We ran r²SCAN on cubic perovskite O3RuSr and found that its DOS within ~0.2 eV of E_F is 0.239 states/eV per atom and its spin polarization near E_F is -60.64 %. We ran revTPSS on TaWMoAs3 (space group Amm2) (on the lattice of TaWMoP3) and found that its DOS within ~0.2 eV of E_F is 0.429 states/eV per atom. We ran SevenNet-0 (machine-learned potential) on CuO2Sc (space group P-6m2) and found that its atomic volume is 12.7 Å³ per atom. Experimentally, CuO2Sc (P63/mmc) has a volume of 12.74 Å³/atom (290 K, diffraction). When M'-O4TaY (space group P2/c) is calculated with GGA-PBE (remark: doubtful: it includes the strain energy of another functional's geometry), the heat of formation is -3.26 eV atom⁻¹. In the lab, O4TaY (P2/c) shows a formation enthalpy of -2067 kJ/mol, or -3.571 eV/atom (M' monoclinic, powder, 298 K, oxide melt solution calorimetry with literature oxide enthalpies). When ordered Sn0.5Si0.5C (space group P-4m2) is calculated with MACE-MPA-0 (machine-learned potential), the atomic volume is 13.3 Å³ per atom. When Ge2InSbTe5 (space group P3m1) (+0.8% uniaxial strain along [1-100]) is calculated with r²SCAN, the theoretical band-gap energy is 0.00 eV. We ran PET-MAD-S 1.6 (machine-learned potential) on Mo5Ta (space group P2/m) and found that its heat of formation is -0.06 eV atom⁻¹. We ran PBE0@PBE on alpha-O3W (space group P4/ncc) (+2.4% biaxial strain in the (001) plane) and found that its theoretical band-gap energy is 2.81 eV. In experiments on unstrained O3W (monoclinic, P21/c), the band gap is 2.8 eV. When ordered In0.75Al0.25As (space group Pmmm) (on the lattice of In3AlSb4) is calculated with GGA-PBE, the DOS within ~0.2 eV of E_F is 0.418 states/eV per atom. We ran PBE+D3(BJ) on I7SeTa3 (space group P63mc) (at 8 GPa) and found that its lowest zone-center optical phonon frequency (negative if imaginary) is 35.60 cm^-1. When calcite-type CO3Zn (+1.6% biaxial strain in the (0001) plane) is calculated with PBE0@PBE, the theoretical E_g (direct) is 7.595 eV. We ran GGA-PBE on β-Ti (remark: doubtful: the cell is unstable against strain in DFT) and found that its C11 is 92.82 GPa, its C12 is 114.7 GPa and its C44 is 40.98 GPa. We ran GGA-PBE on rock-salt HfN (space group Fm-3m) (-1.5% biaxial strain in the (001) plane) and found that its lowest zone-center optical phonon frequency (negative if imaginary) is 454.1 cm^-1. When NbS2Se2Tl3 (space group Fmm2) is calculated with GGA-PBE (remark: doubtful: it includes the strain energy of another functional's geometry), the heat of formation is -0.62 eV atom⁻¹. When ordered Ge2.5Sn0.5N4 (space group Pm) is calculated with GGA-PBEsol (remark: doubtful), the hole conductivity effective mass (directional harmonic mean) is 5.545 m_e. We ran r²SCAN on NbS4V (space group Cmmm) (remark: doubtful: a missing or small moment may come from starting with too little spin, or none) and found that its DOS within ~0.2 eV of E_F is 0.636 states/eV per atom. When Fe11O16Zn (space group P-4m2) is calculated with PBE+U, the heat of formation is -1.66 eV atom⁻¹. When hcp Ru (space group P63/mmc) is calculated with GGA-PBEsol, the DOS within ~0.2 eV of E_F is 0.765 states/eV per atom, the average Fermi velocity is 7.001 10⁵ m/s, the Voigt–Reuss–Hill shear modulus is 214.6 GPa, the modulus of elasticity (Hill average) is 534.7 GPa, the C11 is 628.5 GPa and the C12 is 209.9 GPa. When it is measured, the shear modulus is 173 GPa (hcp), the Young's modulus is 432 GPa (hcp), the C11 is 562.6 GPa (hcp) and the C12 is 187.4 GPa (hexagonal, single crystal, 293 K, ultrasonic). We ran GGA-PBE on AlInO3 (space group R32) (on the lattice of InGaO3) (remark: doubtful) and found that its hole conductivity effective mass (directional harmonic mean) is 2.138 m_e. We ran GGA-PBE on AgBrClLi (space group P4/mmm) (+1.2% biaxial strain in the (100) plane) and found that its atomic volume is 22.2 Å³ per atom. When BaF4Ni (space group Cmc21) (+0.75% uniaxial strain along [100]) is calculated with vdW-DF, the maximum local spin moment is 1.706 μ_B. In experiments on unstrained BaF4Ni (Cmc21), the ordered moment is 2 μB (for Ni, approximate, moments along b). We ran r²SCAN on FeO4Y2 (space group Pbca) and found that its total magnetic moment per atom is 0.00 μB/atom. We ran GGA-PBEsol on BiBr6Cs2Li (space group Fm-3m) and found that its atomic volume is 33.8 Å³ per atom. We ran GGA-PBEsol on Ca3O4Zn (space group Imm2) (remark: doubtful: it includes the strain energy of another functional's geometry) and found that its heat of formation is -2.52 eV atom⁻¹.